| compound | space group | system | method | remark | result | experimental value |
|---|---|---|---|---|---|---|
| Mn4DyO8 | Cm | - | r²SCAN | 4f moments left out | highest magnetic moment on any atom 4.03 Bohr magnetons; volume magnetization μ0M 0.24 T; energy of the lowest non-ferromagnetic order relative to the ferromagnetic state -49 meV per magnetic atom | - |
| SbOCl3 | P-1 | - | r2SCAN+D4 | - | magnetic moment 0.00 Bohr magnetons per atom | - |
| NiCoMn2 | Fm-3m | - | r²SCAN | - | magnetic moment 2.27 Bohr magnetons per atom | - |
| BeNi3Ti3Si2 | P-62m | - | r²SCAN | - | shear modulus μ 78 GPa; E-modulus 203 GPa | - |
| CdBaSbF | P4/nmm | - | r2SCAN+rVV10 | - | magnetic moment 0.00 Bohr magnetons per atom | - |
| Ta4Cs2O11 | P3m1 | - | GGA-PBEsol | - | calculated energy gap 2.97 eV | - |
| NbS2Br2 | P-1 | - | r2SCAN+D4 | - | mean atomic volume 24.9 Å³ per atom | - |
| FeMnCa2O5 | Ima2 | - | r2SCAN+U | - | D_calc 4.07 g/cm3; energy relative to competing phases 8 meV per atom | - |
| KAgTe | P63/mmc | - | HSEsol | - | calculated direct gap Eg^dir 1.29 eV; D_calc 4.89 g/cm3; energy relative to competing phases -52 meV per atom | - |
| VPa2O6 | C2/c | element: Li | r²SCAN | - | average binding energy of interstitial Li 0.25 eV atom⁻¹; average Li insertion potential vs. Li metal 0.25 V; volume expansion upon Li insertion 2.7 %; lithium uptake in atoms per formula unit 0.5; energy above the convex hull of competing phases when fully loaded with lithium 68 meV per atom | - |
| SrP2O3N2 | Cm | - | GGA-PBE | - | mean atomic volume 13.7 Å³ per atom | - |
| ordered NaBr0.2Cl0.8 | I4/m | - | GGA-PBE | - | calculated direct gap Eg^dir 4.72 eV | - |
| Li3Ca3AsP2 | P-62m | - | r²SCAN | - | D_calc 2.59 g/cm3; energy relative to competing phases 4 meV per atom; cohesion energy 3.50 eV atom⁻¹ | - |
| Li2Ti2O5 | P2/m | - | the learned potential PET-MAD, at its own relaxed structure and not DFT's | - | MLFF-relaxed volume 9.74 Å³ per atom; MLFF formation energy at the MLFF-optimized geometry -3.008 eV atom⁻¹; energy above hull (E_hull) from relaxation with only a machine learning interatomic potential 34 meV per atom | - |
| Be2EuN2 | I4/mcm | - | r²SCAN | - | shear modulus μ 76.5 GPa; E-modulus 189 GPa | - |
| Cu2Y | Imma | - | GGA-PBE | - | E_f -0.28 eV atom⁻¹ | - |
| LaAcCu2Te4 | C2/m | - | GGA-PBEsol | - | E_f -0.96 eV atom⁻¹ | - |
| Pt3FeV2 | Cmmm | double counting: fixed, kelvin: 600 | PBEsol+DMFT at 600 K with a fixed double counting | - | percentage of magnetic-ion-derived states at the poorer edge of the DMFT gap Eg, reported as 0 if Eg is zero or set by a wide band 0.0 % | - |
| CoRb2O3 | Cmme | - | HSE | - | highest magnetic moment on any atom 2.96 Bohr magnetons; volume magnetization μ0M 0.00 T; energy of the lowest non-ferromagnetic order relative to the ferromagnetic state -253 meV per magnetic atom | - |
| double perovskite Ca2FeWO6 | P21/c | - | GGA-PBE | - | magnetic moment 0.40 Bohr magnetons per atom | - |
| RbOH·2H2O | P4mm | - | r²SCAN | - | magnetic moment 0.00 Bohr magnetons per atom | - |
| CrAg2Cs2S4 | P4_2/mcm | - | r2SCAN+rVV10 | - | mean atomic volume 26.9 Å³ per atom | - |
| SnCuSc | P6_3mc | - | optB86b-vdW | - | D_calc 6.65 g/cm3; energy relative to competing phases -107 meV per atom; density of states at the Fermi energy 0.17 per eV per atom | - |
| LuPt | Pm-3m | - | r²SCAN | - | shear modulus μ 46 GPa; E-modulus 125 GPa | - |
| Cr2Fe4Ba2O11 | R-3c | - | r2SCAN+U | - | magnetic moment 0.00 Bohr magnetons per atom | - |
| Ta5As4 | I4/m | - | r²SCAN | - | magnetic moment 0.00 Bohr magnetons per atom | - |
| FeNaO2 | C2 | element: Fe | PBEsol+U+V | - | mean linear-response U 6.18 eV; metal–ligand Hubbard ⟨V⟩ (LR) 1.42 eV; d character of the VBM (PBEsol+U+V) 14 % | - |
| KO3 | P2_1 | - | r²SCAN | - | mean atomic volume 15.6 Å³ per atom | KO3 (I4/mcm): volume = 16.64 Å³/atom (253 K, diffraction) |
| CsK2P | Fm-3m | - | r2SCAN with spin-orbit coupling | - | valence-band-edge spin splitting calculated with r²SCAN 0.000 meV; r2SCAN-calculated Rashba SOC parameter α of the VB edge 0.00 eV Å; r2SCAN spin splitting at the conduction band minimum 0.000 meV; r²SCAN conduction-band-edge Rashba constant 0.00 eV Å; valley splitting at the valence band maximum (r2SCAN) 0.000 meV | - |
| ReVAs2 | P2_1/m | - | r²SCAN | - | mean atomic volume 15.8 Å³ per atom | - |
| W2NaO6 | Cmcm | - | r2SCAN+U | - | mean atomic volume 12.5 Å³ per atom | - |
| Ru3Th7 | P6_3mc | - | DFT-LDA | - | magnetic moment 0.00 Bohr magnetons per atom | - |